Ca4Zn4SiGe3 [Imm2] was studied in r2SCAN, where its electronic DOS in a window of about ±0.4 eV centered on the Fermi energy equals 0.231 states/eV per atom, its ω_max(Γ) of the simulation cell equals 325.3 cm^-1 and its enthalpy of mixing ΔH_mix from the P63/mmc end members CaZnSi and CaZnGe equals 0.248 meV per atom.
N6 V5 W1 [P-62m, hexagonal] was studied in PBEsol, where its calculated band gap Eg equals 0.0 eV.
ordered CdSe0.8Te0.2 [C2/m, monoclinic] was studied in LAK, where its electronic DOS in a window of about ±0.2 eV centered on the Fermi energy equals 0.075 states/eV per atom.
Within PBEsol, Ba4 Br1 I4 P1 [C2/m, monoclinic] is found to have a lowest q = 0 optical phonon frequency ν_opt (minus sign if imaginary) of 15.85 cm^-1, a direction-averaged optical dielectric constant of 4.297 and a zero-frequency electronic refractive index (directional average) of 2.073.
Ca1 P1 Zr1 [P4/nmm, tetragonal] was studied in OFR2, where its average volume per atom equals 22 Å³ per atom.
B1 Ba1 Se3 [P1, triclinic] was studied in r2SCAN, where its hole effective mass (harmonic mean over directions) equals 1.957 m_e, its polycrystalline shear modulus in the Voigt-Reuss-Hill approximation equals 10.18 GPa, its VRH Young's modulus equals 26.69 GPa, its νH equals 0.311 and its longitudinal sound velocity vl (polycrystalline) equals 2.925 km s⁻¹.
B1 Mg3 N3 [P4/mmm, tetragonal] (at 12 GPa) was studied in PBEsol, where its average volume per atom equals 10 Å³ per atom. In the lab, B1 Mg3 N3 (P63/mmc) at ambient pressure shows a volume of 12.46 Å³/atom (diffraction).
Ta3 Te2 [I4/mmm, tetragonal] was studied in vdW-DF3-opt2, where its electronic DOS in a window of about ±0.4 eV centered on the Fermi energy equals 0.545 states/eV per atom.